With r²SCAN, we obtain for Li2BeSi2 [I41/amd] a volume of 13 Å³ per atom. Calculations on PtP2 [Pnnm] with r²SCAN yield a volume of 16 Å³ per atom. As measured, PtP2 (Pa-3) has a volume of 15.40 Å³/atom (diffraction). Calculations on Sr2SnS3F2 [Pnma] with r²SCAN yield a volume of 21 Å³ per atom. In experiments on Sr2SnS3F2 (Pnma), the volume is 20.79 Å³/atom (diffraction). Calculations on SbSeBr [Pnma] with r2SCAN+rVV10 yield a volume of 29 Å³ per atom. Calculations on MnPd3N [Pm-3m] with r²SCAN yield a volume of 14 Å³ per atom. With r2SCAN+rVV10, we obtain for Tl2TiO3 [Cmcm] a volume of 17 Å³ per atom. Calculations on RaRh2Ge2 [I4/mmm] with r²SCAN yield a volume of 23 Å³ per atom. With r²SCAN, we obtain for NaHf3P4 [R-3m] a volume of 20 Å³ per atom. Calculations on Ca(OH)Br [C2/m] with r2SCAN+rVV10 yield a volume of 18 Å³ per atom. With GGA-PBE, we obtain for Ta2B3Se [P-3m1] a volume of 13 Å³ per atom. Calculations on SrCoP [P63/mmc] with r²SCAN yield a volume of 21 Å³ per atom. With r2SCAN+rVV10, we obtain for NaRh2AgBi2 [P-3m1] a volume of 21 Å³ per atom. Calculations on LiTcAs [P4/nmm] with r²SCAN yield a volume of 17 Å³ per atom. Calculations on beta-TiPt with r²SCAN yield a volume of 16 Å³ per atom. In experiments on TiPt (Pm-3m), the volume is 16.26 Å³/atom (diffraction). With GGA-PBEsol, we obtain for K3MgGa8 [I-4m2] a volume of 25 Å³ per atom. Calculations on Rb5Na7Lu4F24 [P2] with r²SCAN yield a volume of 16 Å³ per atom. With r²SCAN, we obtain for Mg2VN3 [Cc] a volume of 12 Å³ per atom. Calculations on NaAlSi2S6 [Cc] with r²SCAN yield a volume of 24 Å³ per atom. Calculations on Tl2SiF6 [F-43m] with r²SCAN yield a volume of 19 Å³ per atom. With r²SCAN, we obtain for RhZn2 [P4/mmm] a volume of 16 Å³ per atom. With r2SCAN+rVV10, we obtain for SrZnP2 [I-4m2] a volume of 21 Å³ per atom. Calculations on Tl3PO4 [P63] with r2SCAN+rVV10 yield a volume of 19 Å³ per atom. With r2SCAN+rVV10, we obtain for YNi3Be2 [Cmmm] a volume of 12 Å³ per atom. With GGA-PBE, we obtain for SrAg [Pm-3m] a volume of 31 Å³ per atom. As measured, SrAg (Pnma) has a volume of 31.64 Å³/atom (diffraction). With r²SCAN, we obtain for Al2Te3 [Cc] a volume of 33 Å³ per atom. With HSE, we obtain for CsAgPdCl6 [F-43m] a volume of 29 Å³ per atom. Calculations on Sr3Si2As4 [C2/c] with r2SCAN+rVV10 yield a volume of 27 Å³ per atom. When it is measured, the volume is 26.78 Å³/atom (diffraction). Calculations on AcAu [Cmcm] with r²SCAN yield a volume of 31 Å³ per atom. Calculations on NaI2F [P-6m2] with r²SCAN yield a volume of 31 Å³ per atom. With r²SCAN, we obtain for SrUO4 [Cmmm] a volume of 16 Å³ per atom. Calculations on Tl2(IO3)I [P-1] (without spin polarization) with r2SCAN+rVV10 yield a volume of 23 Å³ per atom. Calculations on Mg4As2Se [Fd-3m] with r2SCAN+rVV10 yield a volume of 24 Å³ per atom.